First-principles data

According to PBE, Ni2Au (space group C2/m) has a min. internuclear distance of 2.558 Å.
According to PBEsol, a neutral Mo antisite on the vanadium site (Mo(V)) in V2TaMoC4 (space group C2/m) (supercell of 32 atoms) has a mean outward relaxation of the nearest neighbours around the defect of 0.047 Å and a maximum atomic displacement in the host lattice of 0.068 Å.
At the PBEsol level, the (111) surface of LaIn3 (space group Pm-3m) (slab thickness = 8.2 Å) shows a density of electronic states g(E) within roughly 0.2 eV on either side of the Fermi level of 0.888 states/eV per atom.
At the PET-OMat-S (machine-learned potential) level, the (100) surface of SrPdZnSi2 (space group I-4m2) (slab thickness = 8.5 Å) shows a specific surface energy of 0.90 J/m2.
At the PET-OMAD-S+D3(BJ) (machine-learned potential) level, Hf4TiS10 (space group C2/m) shows a formation energy of -1.66 eV/atom.
According to HSE06, the (010) surface of columbite titanium dioxide (slab thickness = 11.2 Å) has a theoretical band-gap energy of 4.14 eV. In the lab, TiO2 (Pbcn) shows a band gap of 3.18 eV (powder, nanostructure, valence-loss EELS and UV-VIS diffuse reflectance).
At the PBEsol level, the (110) surface of TiFe (space group Pm-3m) (12.4 Å film) (remark: doubtful) shows a specific surface energy of 2.87 J/m2.
According to HSE06, the (11-20) surface of Sn2SbBr (space group P-6m2) (slab thickness = 4.3 Å) has a CBM depth below vacuum of 4.05 eV.